| formula | space group | case | theory | remark | result | experiment |
|---|---|---|---|---|---|---|
| In4S4TeSe | Imm2 | +4.5% shear strain between [010] and [001] | r²SCAN | - | energy difference ΔE with respect to the unstrained lattice 2.769 meV atom⁻¹; shear stress 0.621 GPa | - |
| InGeCrF6 | P3 | cell parameters taken from InSnCrF6 | r2SCAN+rVV10 | doubtful | total magnetic moment per atom 0.3 μ_B/atom | - |
| SrLiN | I4mm | - | LDA | - | electron effective mass 0.26 m₀ | - |
| TiZrMoIr | F-43m | on the lattice of TiTaMoIr | LDA | - | electronic DOS in a window of about ±0.2 eV centered on the Fermi energy 0.770 states/eV per atom; mean Fermi speed 3.841 10⁵ m/s | - |
| ZrTi5O3 | P31m | - | AM05 | - | electronic DOS in a window of about ±0.2 eV centered on the Fermi energy 0.356 states/eV per atom | - |
| h-boron nitride | P63/mmc | +3.6% uniaxial deformation along [1-100] | LDA | - | volume per atom 9 Å3/atom | unstrained BN (P63/mmc): volume = 9.04 Å³/atom (diffraction) |
| Li4BaP2 | R-3m | - | MVS | - | hole effective mass (harmonic mean over directions) 0.547 m₀ | - |
| Pb2H2O2ClBr | P3m1 | - | r2SCAN+SOC | - | volume per atom 19 Å3/atom | - |
| TaMoGe2Si2 | Amm2 | - | PBEsol | - | lowest q = 0 optical phonon frequency ν_opt (minus sign if imaginary) 129.4 cm^-1 | - |
| Al3NbO7 | Cmcm | - | r²SCAN | doubtful | electron effective mass 1.46 m₀ | - |
| ZrSn2S6 | R-3 | - | rVV10 | - | volume per atom 24 Å3/atom | - |
| SnPb2CGe2 | I-4m2 | - | PBEsol | - | electronic DOS in a window of about ±0.2 eV centered on the Fermi energy 0.293 states/eV per atom | - |
| CrB-type tantalum monoboride | - | +0.75% uniaxial deformation along [001] | r²SCAN | - | distance from Ta to its farthest first-shell neighbor 2.554 angstrom; mean lateral strain ε_lat -0.170 % | - |
| half-Heusler TiPtGe | F-43m | - | mBEEF | - | computed bandgap energy 1.1 eV | - |
| ordered Sr0.5Ca1.5SnO4 | Pm | - | PBEsol | - | lowest q = 0 optical phonon frequency ν_opt (minus sign if imaginary) 100.8 cm^-1 | - |
| TiIrRhIn | I-4m2 | +1% biaxial strain parallel to (001), zero out-of-plane strain | PBEsol | - | lowest q = 0 optical phonon frequency ν_opt (minus sign if imaginary) 132.4 cm^-1 | - |
| beta-PbO2 | P42/mnm | +0.75% uniaxial strain along [100] | PBEsol | without LO-TO splitting | ω_max(Γ) 613 cm^-1 | unstrained PbO2 (P42/mnm): highest zone-centre phonon = 653 cm⁻¹ (Raman) |
| Bi2CrInO6 | R3 | - | AM05 | - | highest spin magnetic moment among all atomic sites 2.751 Bohr magnetons | - |
| AgAlGeS4 | I-4 | - | HSE06 | - | volume per atom 22 Å3/atom | - |
| V4NiPd | Cmmm | +1.5% equibiaxial strain in (001) | SevenNet-l3i5 (machine-learned potential) | without LO-TO splitting | ω_max(Γ) 258 cm^-1 | - |
| rutile GeO2 | P42/mnm | +1.5% shear strain between [001] and [110] | r2SCAN+D3(BJ) | - | lowest q = 0 optical phonon frequency ν_opt (minus sign if imaginary) 163.9 cm^-1; mean electronic dielectric constant ε∞ 3.985; directionally averaged long-wavelength refractive index 1.996 | unstrained GeO2 (P42/mnm): electronic permittivity = 4.1 (in the basal plane); unstrained GeO2 (tetragonal, rutile, P42/mnm): refractive index = 2.05 |
| ordered Hf0.5Zr0.25Ti0.25O2 | Cmm2 | +2.4% biaxial strain parallel to (001), zero out-of-plane strain | r²SCAN | - | energy difference ΔE with respect to the unstrained lattice 19.14 meV atom⁻¹; direction-averaged in-plane stress σip (positive for tension) 9.913 GPa | - |
| KTaF6 | R-3 | - | HSE06 | doubtful | electron effective mass 7.34 m₀ | - |
| zinc-blende ZnSe | F-43m | +1.5% uniaxial strain along [001] | LDA | - | volume per atom 22 Å3/atom | unstrained ZnSe (F-43m): volume = 22.76 Å³/atom (diffraction) |
| ordered BeCdS0.5Te1.5 | P-4m2 | - | MACE-MPA-0 (machine-learned potential) | - | formation enthalpy -0.4 eV atom⁻¹ | - |
| Pb3CdSTe3 | R3m | - | r²SCAN | - | formation enthalpy -0.5 eV atom⁻¹ | - |
| ordered Cs0.5RbNa1.5As | R-3m | - | LDA | doubtful: the cell and its end members may not have kept one structure | E_mix (ref. Cs3Na3As2 and Rb3Na3As2, both R-3m) -11.16 meV atom⁻¹ | - |
| IrPb | Cmcm | - | r²SCAN | - | volume per atom 21 Å3/atom | IrPb (P63/mmc): volume = 19.21 Å³/atom (diffraction) |
| CaLuGaSi | Amm2 | - | vdW-DF | - | volume per atom 24 Å3/atom | - |
| Ba2Ca2P2O | I4/mmm | - | r²SCAN | - | volume per atom 26 Å3/atom | - |
| TiSb2Rh9 | P-3m1 | cell parameters taken from TiV2Rh9 | r²SCAN | - | electronic DOS in a window of about ±0.4 eV centered on the Fermi energy 0.588 states/eV per atom | - |
| PbCd3S4 | Cm | - | HSE06 | - | formation enthalpy -0.7 eV atom⁻¹ | - |